First-principles data

When dysprosium hafnium fluoride (DyHfF7) (space group P21) is calculated with HSE06 (remark: 4f levels left out), the theoretical minimum direct band gap is 9.21 eV, the bandgap calculated with spin–orbit coupling (SOC) is 9.12 eV and the theoretical lowest direct bandgap including spin-orbit interaction is 9.13 eV.
When thallium actinium iodide (TlAcI) (space group R-3m) is calculated with HSE06, the theoretical minimum direct band gap is 0.78 eV, the bandgap calculated with spin–orbit coupling (SOC) is 0.47 eV and the theoretical lowest direct bandgap including spin-orbit interaction is 0.58 eV.
We ran r²SCAN+U on alpha-Cu3(AsO4)2 (space group P21/c) and found that its theoretical minimum direct band gap is 2.18 eV.
We ran HSE06 on C16H20N2OS (space group P-1) and found that its theoretical minimum direct band gap is 4.15 eV and its bandgap calculated with spin–orbit coupling (SOC) is 4.07 eV.
When NaEuRhH6 (space group F-43m) is calculated with HSE06, the theoretical minimum direct band gap is 1.49 eV.
We ran HSE06 on magnesium manganese oxide (Mg2Mn3O8) (space group C2/m) and found that its theoretical minimum direct band gap is 3.80 eV.
We ran r²SCAN+rVV10 on C12H9BrCl2N2O4 (space group P-1) and found that its theoretical minimum direct band gap is 3.32 eV.
When sodium platinum oxide (Na2PtO2) (space group Immm) is calculated with HSE06, the theoretical minimum direct band gap is 3.26 eV, the bandgap calculated with spin–orbit coupling (SOC) is 2.99 eV and the theoretical lowest direct bandgap including spin-orbit interaction is 3.14 eV.
When vacancy-ordered double perovskite Cs2NbCl6 is calculated with r²SCAN+rVV10, the theoretical minimum direct band gap is 0.52 eV.
We ran HSE06 on lead gallium sulfide (PbGa2S4) (space group Fddd) and found that its theoretical minimum direct band gap is 3.32 eV, its bandgap calculated with spin–orbit coupling (SOC) is 2.76 eV and its theoretical lowest direct bandgap including spin-orbit interaction is 2.76 eV. When it is measured, the smallest direct gap is 2.91 eV (300 K, optical absorption) and the band gap is 2.85 eV (single crystal, 300 K, optical absorption).
We ran r²SCAN+rVV10 on rubidium promethium holmium selenide (Rb3Pm2HoSe6) (space group C2/m) (remark: 4f levels left out) and found that its theoretical minimum direct band gap is 2.61 eV.
We ran HSE06 on PN4H8I (space group P4/nbm) and found that its theoretical minimum direct band gap is 5.21 eV, its bandgap calculated with spin–orbit coupling (SOC) is 5.07 eV and its theoretical lowest direct bandgap including spin-orbit interaction is 5.07 eV.
We ran HSE06 on rubidium calcium bromide (Rb4CaBr6) (space group R-3c) and found that its theoretical minimum direct band gap is 5.54 eV, its bandgap calculated with spin–orbit coupling (SOC) is 5.37 eV and its theoretical lowest direct bandgap including spin-orbit interaction is 5.37 eV.
When (C10H6)(C8H4N2) (space group P-1) is calculated with HSE06, the theoretical minimum direct band gap is 3.46 eV and the bandgap calculated with spin–orbit coupling (SOC) is 3.43 eV.
When Y2CTe (space group R3m) is calculated with HSE06, the theoretical minimum direct band gap is 0.93 eV and the bandgap calculated with spin–orbit coupling (SOC) is 0.00 eV.
When NiS6Br2 (space group P-1) is calculated with HSE06, the theoretical minimum direct band gap is 2.22 eV and the bandgap calculated with spin–orbit coupling (SOC) is 2.21 eV.
When barium beryllium uranium oxide (Ba2Be2UO6) (space group R-3m) is calculated with HSE06, the theoretical minimum direct band gap is 2.71 eV.
When Ba2MnSe2F2 (space group P-4m2) is calculated with r2SCAN, the theoretical minimum direct band gap is 2.47 eV.
When TlU2O6 (space group Imma) is calculated with HSE06, the theoretical minimum direct band gap is 2.88 eV.
We ran r²SCAN+rVV10 on cesium cerium silver sulfide (Cs2CeAg2S4) (space group C2/m) and found that its theoretical minimum direct band gap is 0.62 eV.
We ran r2SCAN on zirconium platinum aluminum antimonide (Zr2Pt2AlSb) (space group I-42d) and found that its theoretical minimum direct band gap is 1.23 eV and its bandgap calculated with spin–orbit coupling (SOC) is 1.11 eV.
When barium mercury palladium fluoride (BaHgPdF6) (space group C2) is calculated with HSE06, the theoretical minimum direct band gap is 3.76 eV, the bandgap calculated with spin–orbit coupling (SOC) is 3.46 eV and the theoretical lowest direct bandgap including spin-orbit interaction is 3.71 eV.
We ran HSE06 on Ca3Bi2 intermetallic (space group R-3c) and found that its theoretical minimum direct band gap is 1.24 eV, its bandgap calculated with spin–orbit coupling (SOC) is 0.91 eV and its theoretical lowest direct bandgap including spin-orbit interaction is 0.91 eV.
We ran HSE06 on K2HfTiO5 (space group Cmc21) and found that its theoretical minimum direct band gap is 5.41 eV, its bandgap calculated with spin–orbit coupling (SOC) is 5.38 eV and its theoretical lowest direct bandgap including spin-orbit interaction is 5.40 eV.